First-principles data

According to LDA, SnSi₄C₅ [R3m] (under uniaxial strain of +3% in the [112̄0] direction, other dimensions fixed) has a theoretical minimum vertical band gap of 2.921 eV. At the PBEsol level, Sn [Pm-3m] shows an average DOS within approximately ±0.2 eV of the Fermi level of 0.566 states/eV per atom, a Fermi-surface average of vF of 13.42 10⁵ m/s, a VRH shear modulus G of 13.57 GPa, a Hill-averaged Young's modulus of 37.62 GPa, a second-order elastic constant C11 of 128.7 GPa and a second-order elastic constant C12 of 18.17 GPa. Experimentally, Sn (tetragonal, I41/amd) has a shear modulus of 18.4 GPa. Experimentally, Sn (β (tetragonal), I41/amd) has a Young's modulus of 44 GPa. According to PBEsol, CsCl-type MnHg (remark: not the ground state) has an average DOS within approximately ±0.2 eV of the Fermi level of 0.918 states/eV per atom, a Fermi-surface average of vF of 3.753 10⁵ m/s, a spin polarization near the Fermi level of -62.82 %, a second-order elastic constant C12 of 91.31 GPa, a second-order elastic constant C44 of 58.70 GPa and a max. atomic spin moment ms of 3.658 μB. Measurements on it find an ordered moment of 3.7 μB (powder, for Mn, neutron diffraction). According to SCAN, the magnesium titanium oxide MgTiO₃ [P4mm] (under 5 GPa) has a V/N of 11.6 Å3/atom. Experiment gives MgTiO3 (R-3) at ambient pressure a volume of 10.26 Å³/atom (diffraction). According to PBEsol, W₃VGeSi₇ [I4mm] has an average DOS within approximately ±0.4 eV of the Fermi level of 0.250 states/eV per atom. According to PBEsol, the lutetium gallium aluminum sulfide LuGa₂AlS₆ [R3] has an orientationally averaged effective hole mass (harmonic average) of 0.894 m₀. According to PBEsol, InGaPBi [Pmm2] has an average DOS within approximately ±0.2 eV of the Fermi level of 0.156 states/eV per atom and a Fermi-surface average of vF of 4.120 10⁵ m/s. At the r²SCAN+D3(BJ) level, HfTiSe₂Te₂ [P3m1] (-0.5% isotropic strain within the (0001) plane) shows a cell length a of 3.739 Å, a c-axis lattice parameter of 12.90 Å, a mass per unit volume of 6.800 g/cc, an average nearest-neighbor distance of 2.672 Å, a minimum first-shell coordination distance d_min of Se of 2.551 Å and a distance from selenium to the furthest atom in its first coordination sphere of 2.636 Å. According to PBEsol, the sodium indium sulfide NaInS₂ [R3̄m] (+3% isotropic strain within the (0001) plane) has a V/N of 21.5 Å3/atom. As measured, unstrained NaInS2 (R-3m) has a volume of 20.76 Å³/atom (diffraction). At the MACE-MPA-0 (machine-learned potential) level, the barium tantalum tin oxide Ba₂TaSnO₆ [P4/mmm] shows a VRH shear modulus G of 63.30 GPa, a Hill-averaged Young's modulus of 155.4 GPa, a second-order elastic constant C11 of 172.1 GPa, a second-order elastic constant C12 of 48.27 GPa, a second-order elastic constant C13 of 50.95 GPa and a second-order elastic constant C33 of 215.0 GPa. At the rigid-ion Morse (force field) level, the barium strontium titanium oxide Ba₂SrTi₃O₉ [P4mm] (remark: doubtful; without LO-TO splitting) shows a highest-frequency Γ mode without LO–TO splitting of 698 cm⁻¹. At the r2SCAN level, Ba₃BPO₇ [P6₃mc] (ε_[0001] = -0.75%, uniaxial) shows an average transverse strain of 0.169 %. At the PBEsol level, SrPbAsI [Pmm2] (under 1 GPa) shows a distance from iodine to the furthest atom in its first coordination sphere of 3.149 Å and a ΔV/V of -4.736 %. According to LDA, a sheet of AlN has an average nearest-neighbor distance of 1.789 Å, a geometric thickness (center to center of the outermost atoms) of 0.000 Å, a cell length a of 3.098 Å and a mean distance between the aluminum site and the 3 closest atoms of 1.789 Å. At the LDA level, NaBiHf2O6 [Fm-3m] shows a theoretical band gap of 1.00 eV. According to r2SCAN, NiCu2Li [P4/mmm] has an average DOS within approximately ±0.2 eV of the Fermi level of 0.472 states/eV per atom and a Fermi-surface average of vF of 5.039 10⁵ m/s.